{"formula": "MgScTi", "sg": "P3m1", "xc": "DFT (r2SCAN)", "remark": "doubtful", "bulk resistivity at room temperature [μΩ·cm]": 144.9}
{"formula": "tetragonal Ir₃MoTi₄", "sg": "I4/mmm", "xc": "DFT (r2SCAN)", "bulk resistivity at room temperature [μΩ·cm]": 31.8}
{"formula": "tetragonal LaMg₆Zr", "sg": "P4/mmm", "xc": "DFT (PBEsol)", "bulk resistivity at room temperature [μΩ·cm]": 35.9}
{"formula": "cubic Al₂CY₆", "sg": "Fm3̄m", "case": "on the lattice of Y6Al2O", "xc": "DFT (r2SCAN)", "bulk resistivity at room temperature [μΩ·cm]": 71.8}
{"formula": "TaWMo2N4", "sg": "Pmm2", "xc": "DFT (r2SCAN)", "bulk resistivity at room temperature [μΩ·cm]": 38.2}
{"formula": "Li2BaMg2Ga2", "sg": "R-3m", "case": "on the lattice of Li2BaMg2Si2", "xc": "DFT (r2SCAN)", "bulk resistivity at room temperature [μΩ·cm]": 42.4}
{"formula": "hexagonal GaOsZr", "sg": "P6̄2m", "xc": "DFT (PBEsol)", "bulk resistivity at room temperature [μΩ·cm]": 72.5}
{"formula": "hexagonal BaCu₂Si", "sg": "P6₃/mmc", "xc": "DFT (r2SCAN)", "bulk resistivity at room temperature [μΩ·cm]": 23.4}
{"formula": "trigonal C₆Nb₃Ta₂Ti", "sg": "P3m1", "xc": "DFT (r2SCAN)", "bulk resistivity at room temperature [μΩ·cm]": 25.7}
{"formula": "TaW2Si6", "sg": "C222", "xc": "DFT (r2SCAN)", "bulk resistivity at room temperature [μΩ·cm]": 39.3}
{"formula": "cubic AlY₂Zn", "sg": "Fm3̄m", "xc": "DFT (r2SCAN)", "bulk resistivity at room temperature [μΩ·cm]": 30.0}
{"formula": "HfNb2TiC4", "sg": "P2/m", "xc": "DFT (PBEsol)", "bulk resistivity at room temperature [μΩ·cm]": 19.5}
{"formula": "trigonal AuInPd₄", "sg": "P3m1", "case": "on the lattice of AuAg4In", "xc": "DFT (r2SCAN)", "bulk resistivity at room temperature [μΩ·cm]": 33.8}
{"formula": "tetragonal nickel monoboride", "sg": "I4₁/amd", "xc": "DFT (r2SCAN)", "bulk resistivity at room temperature [μΩ·cm]": 32.5, "experiment": "NiB (Cmcm): resistivity = 50 μΩ cm (298 K)"}
{"formula": "tetragonal Ba₂CaCuSr", "sg": "P4/mmm", "case": "on the lattice of Ba2SrCaAg", "xc": "DFT (PBEsol)", "bulk resistivity at room temperature [μΩ·cm]": 38.9}
{"formula": "hexagonal B₄TiV", "sg": "P6/mmm", "case": "2 + 2 superlattice", "xc": "DFT (PBEsol)", "bulk resistivity at room temperature [μΩ·cm]": 10.7}
{"formula": "tetragonal AlNbPd", "sg": "I4mm", "xc": "DFT (r2SCAN)", "bulk resistivity at room temperature [μΩ·cm]": 12.5}
{"formula": "rhombohedral Au₂Cu₃", "sg": "R3̄m", "xc": "DFT (r2SCAN)", "bulk resistivity at room temperature [μΩ·cm]": 6.5}
{"formula": "trigonal AuCuGe₂Y₂", "sg": "P3m1", "xc": "DFT (PBEsol)", "remark": "doubtful", "bulk resistivity at room temperature [μΩ·cm]": 57.4}
{"formula": "tetragonal ScSi₄TiZr₄", "sg": "P4/m", "xc": "DFT (PBEsol)", "bulk resistivity at room temperature [μΩ·cm]": 79.7}
{"formula": "tetragonal Ir₄Mg₃Ta", "sg": "P4/mmm", "xc": "DFT (PBEsol)", "bulk resistivity at room temperature [μΩ·cm]": 4.6}
{"formula": "hexagonal C₂GaPV₄", "sg": "P6̄m2", "xc": "DFT (r2SCAN)", "bulk resistivity at room temperature [μΩ·cm]": 28.0}
{"formula": "orthorhombic SnTaTi₂", "sg": "Ama2", "xc": "DFT (PBEsol)", "remark": "doubtful", "bulk resistivity at room temperature [μΩ·cm]": 156.6}
{"formula": "hexagonal barium disilicide", "sg": "P6₃/mmc", "xc": "DFT (r2SCAN)", "bulk resistivity at room temperature [μΩ·cm]": 30.2}
{"formula": "cubic InOSr₃", "sg": "Pm3̄m", "case": "-1% biaxial strain in the (001) plane", "xc": "DFT (r2SCAN)", "bulk resistivity at room temperature [μΩ·cm]": 65.8}
{"formula": "Au3In", "sg": "Pmm2", "case": "on the lattice of Au3Ag", "xc": "DFT (r2SCAN)", "bulk resistivity at room temperature [μΩ·cm]": 9.3}
{"formula": "rhombohedral Au₃SnSr₂", "sg": "R3̄m", "xc": "DFT (r2SCAN)", "bulk resistivity at room temperature [μΩ·cm]": 23.1}
{"formula": "tetragonal BaLaPd₂", "sg": "P4/mmm", "xc": "DFT (PBEsol)", "bulk resistivity at room temperature [μΩ·cm]": 29.2}
{"formula": "CGeV₂ MAX phase", "case": "at 9 GPa", "xc": "DFT (PBEsol)", "bulk resistivity at room temperature [μΩ·cm]": 20.2, "experiment": "CGeV2 (P63/mmc) at ambient pressure: resistivity = 21 μΩ cm (295 K)"}
{"formula": "rhombohedral La₂SbTe", "sg": "R3m", "xc": "DFT (PBEsol)", "bulk resistivity at room temperature [μΩ·cm]": 61.2}
{"formula": "trigonal Au₂Ga₂MgSr", "sg": "P3̄m1", "xc": "DFT (r2SCAN)", "bulk resistivity at room temperature [μΩ·cm]": 13.7}
{"formula": "trigonal C₂VW", "sg": "P31m", "case": "on the lattice of WTiC2", "xc": "DFT (r2SCAN)", "bulk resistivity at room temperature [μΩ·cm]": 66.4}